Pd₁₂In₃Pb [Im3̄m]; r2SCAN; calculated energy band gap: 0.00 eV
zinc-blende ZnSe [F-43m]; HSE06@PBE; calculated energy band gap: 2.37 eV [lab value: band gap = 2.7 eV (p-type)]
germanium diselenide [I4̄2d]; HSE06@PBE; calculated energy band gap: 2.43 eV [lab value: GeSe2 (amorphous): optical gap = 2.18 eV (298 K, Tauc gap)]
ZrMoSeTe₃ [Pm]; rev-vdW-DF2; calculated energy band gap: 0.00 eV
cassiterite (tin dioxide), (100) surface, 4.8-Å-thick slab; HSE06@PBE; calculated energy band gap: 3.29 eV [lab value: SnO2 (P42/mnm): band gap = 3.6 eV (n-type)]
HZO(110) surface [I4₁/a], 7.1-Å-thick slab; HSE06@PBE; calculated energy band gap: 5.58 eV
LiInS2, (11-20) film, about 8 Å thick (on the ordered crystal's own axes), with Te for the outermost S; r2SCAN; calculated energy band gap: 2.29 eV
Al₂PAs(112̄0) surface [P3m1], 6.0-Å-thick slab; PBE+D2; calculated energy band gap: 1.10 eV
GeSb2Se2Te2 [R3m], sheet, 1 layer; HSE06; calculated energy band gap: 0.85 eV
Mo3S4Se2 [Cm], sheet, 2 layers; LDA; calculated energy band gap: 0.91 eV
In₂AlAs₃(112̄0) surface [P3m1], 4.3-Å-thick slab; revPBE; calculated energy band gap: 1.74 eV
Pb₂Ti₂O₅S [Amm2]; r2SCAN+rVV10; calculated energy band gap: 1.84 eV
Ti₂PtNiSi₂(100) surface [Pmn2₁], 3.7-Å-thick slab; r2SCAN+rVV10; calculated energy band gap: 0.00 eV
GaAlO₃(100) surface [Pmn2₁], 10.7-Å-thick slab; PBE (remark: doubtful: the cells may differ in a second way, such as a distortion that only some of them made, so their differences needn't come from the stated change); calculated energy band gap: 2.49 eV [lab value: GaAlO3 (alloy, R-3c): band gap = 6.45 eV (film, XPS energy-loss onset)]
rubidium graphite(101̄0) surface [P6/mmm], 17.2-Å-thick slab; LDA; calculated energy band gap: 0.00 eV [lab value: bulk RbC8 (phase not stated): band gap = 0 eV (a metal, no gap)]
InGaS2 [Pmn21]; r2SCAN+D3(BJ); calculated energy band gap: 1.74 eV